{"formula": "Mo3CrN4", "sg": "P2/m", "case": "+1% biaxial strain in the (001) plane", "xc": "LAK", "remark": "doubtful", "calculated energy band gap [eV]": 0.0}
{"formula": "Cd6S5Se", "sg": "P-4m2", "xc": "HSE06+D3(BJ)", "calculated energy band gap [eV]": 2.0}
{"formula": "HfSi2O6", "sg": "C222", "case": "on the lattice of TiSi2O6", "xc": "DFT (PBEsol)", "average nearest-neighbor distance [Å]": 1.634, "mean bond length between the Hf site and its 4 nearest neighbours [Å]": 1.905}
{"formula": "AlCuFN", "sg": "P3m1", "xc": "DFT (PBEsol)", "E_f [eV per atom]": -1.3}
{"formula": "Al4As3P", "sg": "R3m", "case": "+1.5% biaxial strain in the (0001) plane", "xc": "GFN1-xTB (tight binding)", "volume [A^3/atom]": 22}
{"formula": "diopside (calcium magnesium metasilicate)", "sg": "C2/c", "case": "-0.75% uniaxial strain along [010]", "xc": "DFT (PBE)", "unit-cell edge length a [Å]": 9.914, "lattice parameter b [Å]": 8.959, "c-axis lattice parameter [Å]": 5.338, "ρ [g/cm³]": 3.163, "average nearest-neighbor distance [Å]": 1.744, "shortest Ca–neighbor distance in the first coordination shell [Å]": 2.348, "experimental value": "CaMgSi2O6 (C2/c): a = 9.743, b = 8.923, c = 5.251 Å (on the paper's own axes); unstrained CaMgSi2O6 (diopside, monoclinic, C2/c): density 3.3 g/cm³"}
{"formula": "BTO", "sg": "Pm-3m", "case": "on the lattice of BaSnO3", "xc": "DFT (PBE)", "calculated energy band gap [eV]": 1.5, "experimental value": "unstrained BaTiO3 (Pm-3m): band gap 3.41 eV (thermal gap from high-temperature equilibrium conductivity (above 600 C), conductivity minimum vs PO2)"}
{"formula": "Ru3Co2NiCu2", "sg": "C222", "xc": "revPBE", "density of states within about 0.2 eV of the Fermi energy [states/eV per atom]": 1.350, "spin polarisation in the vicinity of the Fermi level [%]": -19.09, "maximum atom-resolved spin moment [μB]": 1.137}
{"formula": "Sc4AlN5", "sg": "R-3m", "xc": "DFT-LDA", "remark": "doubtful: it includes the strain energy of another functional's geometry", "E_f [eV per atom]": -2.2}
{"formula": "2H-zinc sulphide", "case": "+1% biaxial strain in the (0001) plane", "xc": "Stillinger-Weber (force field)", "E_strain [meV per atom]": 1.113, "⟨σ∥⟩ (tension positive) [GPa]": 0.902}
{"formula": "indium monosulfide", "sg": "P63/mmc", "case": "started as NiAs type", "xc": "DFT-LDA", "calculated energy band gap [eV]": 0.0, "experimental value": "InS (Pnnm): band gap 1.9 eV (single crystal, 300 K, optical measurements)"}
{"formula": "potassium platinum carbide (K2PtC2)", "sg": "P-3m1", "xc": "r2SCAN meta-GGA", "remark": "doubtful", "harmonic mean of the directional hole effective masses [mₑ]": 0.486}
{"formula": "stishovite (silica)", "xc": "SevenNet-l3i5+D3(BJ) (machine-learned potential)", "energy difference ΔE with respect to the P213 phase [meV per atom]": 73.46}
{"formula": "intermetallic MnFeNi2", "sg": "I-4m2", "case": "+3.6% biaxial strain in the (001) plane", "xc": "CHGNet 0.3.0 (machine-learned potential)", "remark": "not the ground state; doubtful: it relaxed to a cell whose proportions differ from the given one's by over 8%", "E_strain [meV per atom]": 5.322, "⟨σ∥⟩ (tension positive) [GPa]": 1.685}
{"formula": "GeNi2Pt2Si3", "sg": "Pm", "case": "+1.5% uniaxial strain along [010]", "xc": "DFT (PBEsol)", "volume [A^3/atom]": 14}
{"formula": "orthorhombic MgGeN2", "sg": "Pna21", "case": "-0.75% biaxial strain in the (001) plane", "xc": "HSE06@PBE", "calculated energy band gap [eV]": 4.0, "experimental value": "MgGeN2 (Pna21): band gap 4.28 eV (film, optical transmittance)"}